Simulation summary

crystal, space group, theory, remark, result, measured
wurtzite LiCl, -, PBEsol, -, "lowest q = 0 optical phonon frequency ν_opt (minus sign if imaginary) 72.37 cm-1; ⟨ε_∞⟩ 2.540; n_avg (long-wavelength limit, mean over directions) 1.594; birefringence Δn (n_e − n_o) 0.011", "LiCl (Fm-3m): refractive index 1.662 (at 589.3 nm, immersion method); LiCl (phase not stated): electronic permittivity 2.78 (4 K)"
MoBO4, I-4, PET-OMat-S (machine-learned potential), doubtful: it relaxed to a cell whose proportions differ from the given one's by over 8%, lowest q = 0 optical phonon frequency ν_opt (minus sign if imaginary) 129.0 cm-1, -
Ti₄PtNiAl₆, "Imm2, no. 44", MACE-MPA-0 (machine-learned potential), -, lowest q = 0 optical phonon frequency ν_opt (minus sign if imaginary) 77.59 cm-1, -
Zn₃GeS₄, "Pmm2, no. 25", PBEsol, -, lowest q = 0 optical phonon frequency ν_opt (minus sign if imaginary) 31.01 cm-1, -